Computed values

## SnZnRh (P4/nmm)
r²SCAN results
ε_2^inter(3 eV): 13
ε_2^inter(5 eV): 11

## RhCa3Ba (Imm2)
r²SCAN results
color coordinate L*: 75
CIELAB a* (+ red, − green): 2
CIELAB b*: 3
chroma in the CIE L*a*b* colour space: 3

## Ni2SrBa (Amm2)
r²SCAN results
heat of formation: 0.07 eV per atom

## Nb25Ba4O40 (P2/m)
r²SCAN results
mean atomic volume: 13.1 Å^3/atom

## Bi2In4Mg (Cmmm)
r2SCAN+rVV10 results
electric field gradient V_zz at Mg: 1.33 ×10²¹ V/m²
Mg quadrupolar asymmetry parameter η_Q: 0.19
Mg NQCC (absolute value): 6.42 MHz
highest NQR transition frequency for Mg: 1.91 MHz
electric field gradient V_zz at Bi: 42.4 ×10²¹ V/m²
Bi quadrupolar asymmetry parameter η_Q: 0.14

## yttrium scandate (R-3)
r²SCAN results
ratio of bulk to shear moduli (K/G): 2.26
longitudinal elastic wave velocity (v_l): 7.53 km/s
speed of sound (transverse waves): 3.97 km/s
mean sound velocity v_m: 4.44 km/s
Θ_D: 562 K
glass limit of κ_lat: 1.6 W/(m·K)

## In2Pd3RhLa2 (P3m1)
r²SCAN results
reflectance dip wavelength: 540 nm
minimum reflectance of the dip: 43 %

## BaLaIn2 (P4/mmm)
r²SCAN results
mean Bader charge on barium atoms: 1.12 e
mean Bader charge on lanthanum atoms: 1.22 e
mean Bader charge on indium atoms: -1.17 e

## Ni4Sn (Imma)
r²SCAN results
ρλ along the worst axis: 15.0 ×10⁻¹⁶ Ω m²
spin polarisation of the current: 53 %

## Fe2MnTlBr8 (Cm)
r2SCAN+U+rVV10 shifted to the HSE06 gap results
principal index of refraction at λ = 589 nm with vibration direction 3° from c: 2.09
b-axis refractive index at 589 nm: 2.15
principal refractive index at 589 nm (axis close to the bc-plane normal): 2.15

## Au2LaBaSb2 (P63/mmc)
r2SCAN+rVV10 results
shortest Au–Sb bond length: 2.76 angstrom
shortest La–Au bond length: 3.19 angstrom
shortest Ba–Sb bond length: 3.53 angstrom

## KBeGaCl4 (P21/m)
r2SCAN+rVV10 shifted to the HSE06 gap results
principal refractive index at 589 nm (axis close to the bc-plane normal): 1.82
b-axis refractive index at 589 nm: 1.84
principal index of refraction at λ = 589 nm with vibration direction 4° from c: 1.85

## Sc2MnS4 (C2/m)
r²SCAN results
elastic stiffness constant C11: 97.8 GPa
elastic stiffness constant C12: 28.9 GPa
elastic stiffness constant C13: 49.6 GPa
elastic stiffness constant C22: 138 GPa
elastic stiffness constant C23: 43.7 GPa
elastic stiffness constant C33: 121 GPa

## RuNi3La3 (C2/m)
r²SCAN results
ρλ along the worst axis: 35.1 ×10⁻¹⁶ Ω m²

## AgNbZr (P4/nmm)
r²SCAN results
unscreened free-electron (Drude) plasma energy: 4.78 eV
minimum unscreened plasma energy over polarizations: 3.90 eV
lowest plasmon energy: 11.02 eV
solar absorptance of an opaque sample: 40 %
T_lum (film thickness 10 nm): 17 %
hyperbolic spectral bandwidth Δ(ħω): 0.00 eV

## Cs2U3H4P6O20 (C2/m)
r2SCAN+U results
μ_0M_s: 0.13 T

## C4H11NO4 (P21)
r2SCAN+rVV10 results
heat of formation: -0.63 eV per atom

## PuBiYO2 (I4mm)
r²SCAN results
electric field gradient V_zz at Y: 5.25 ×10²¹ V/m²
Y quadrupolar asymmetry parameter η_Q: 0.00
electric field gradient V_zz at Bi: -67.5 ×10²¹ V/m²
Bi quadrupolar asymmetry parameter η_Q: 0.02
Bi NQCC (absolute value): 688 MHz
highest NQR transition frequency for Bi: 115 MHz

## Al5FeSc (P4/mmm)
r²SCAN results
bulk modulus B_0: 98 GPa

## MgCu6OF11 (P1)
r2SCAN+U results
shortest Cu–F bond length: 1.87 angstrom
shortest Mg–F bond length: 1.89 angstrom
shortest Cu–O bond length: 1.91 angstrom

## C4H9NO3 (P212121)
r2SCAN+rVV10 results
mean atomic volume: 7.5 Å^3/atom
measured: volume 7.80 Å³/atom (12 K, diffraction)

## RhRu2ScC (P4/mmm)
r²SCAN results
DOS(E_F): 0.37 per eV per atom

## InBiS3 (Pnma)
r2SCAN shifted to the HSE06 gap with spin–orbit coupling results
calculated absorption edge offset above E_g: 0.24 eV
direct absorption edge (α = 10 μm⁻¹): 2.52 eV
direct optical absorption coefficient α at λ = 589 nm: 1.3 per μm
η_max of an ideal 0.5 μm thick solar cell (direct transitions only): 17.5 %

## MnCrV (I4mm)
r²SCAN results
ρλ along the worst axis: 43.4 ×10⁻¹⁶ Ω m²